hexagonal tantalum diboride(10-11) surface, B termination above Ta
functional: r²SCAN
work function: 4.43 eV
observed: TaB2 (P6/mmm): work function 4.09 eV (298 K)

Al4B6O15(10-10) surface (R3, no. 146), 2 O termination above B3O3 (out of B4O4), Al, B, O, 2 O (out of BO2) and O, from the bulk band edges
functional: r²SCAN
ionization energy: 7.95 eV

SrAg2GeSi (I4mm), (001) surface, ending in 2 Ag over Si
functional: r²SCAN
work function: 3.67 eV

Bi2La4S9 (Pnma, no. 62), Ho substitutional on La (Ho_La), on the 4c site with fractional coordinates (0.05, 0.25, 0.24)
functional: r2SCAN+rVV10 with HSE06 band edges
remark: 4f levels left out
transition level above valence band (+2/0): 0.29 eV
transition level below conduction band (+2/0): 1.42 eV

Cr4CoNiS8(310) surface (F-43m, no. 216), a half layer of Cr2S4 termination above 2 S
functional: r²SCAN
moment within spheres of topmost atoms (Cr): 2.05 μB
moment within spheres of topmost atoms (Ni): 1.03 μB
moment within spheres of topmost atoms (Co): 1.98 μB

TiPtSi (Pnma), (100) surface, ending in Ti over Pt
functional: r²SCAN
surface energy: 2.42 J/m2

Cs4PbO4 (P21/c), (100) surface, ending in Cs over Cs and O
functional: r2SCAN+rVV10
outer atoms move out from slab middle (Cs): 0.00 Å

Sn2MnF6 (P-3m1, no. 164)
functional: r2SCAN+U+rVV10
magnetisation: 0.43 T

CuSCN (P63mc), (21-30) surface, ending in CuSCN over CuSCN, from the bulk band edges
functional: HSE
ionization energy: 5.54 eV
observed: CuSCN (beta-CuSCN, P63mc): ionisation energy 5.72 eV (film, synchrotron photoelectron spectroscopy)

Sn2Cu2Sm(102) surface (P4/nmm, no. 129), Cu termination above Sm
functional: r²SCAN
surface energy: 0.95 J/m2

InCuSiS4 (I-4, no. 82), In vacancy defect (Vac_In), Δμ at the growth limit of lowest defect ΔHf
functional: r2SCAN with HSE06 band edges
remark: further charges may be stable
formation energy with Fermi level in mid gap: 2.31 eV

Nb0.75Ni2.25P (I-4, no. 82), disordered solid solution
functional: r²SCAN
remark: The cell didn't keep the structure that is given, since its atoms moved up to 1.5 Å from their sites and it was strained by 15%, so its values are those of a distorted form
volume: 12.3 Å³/atom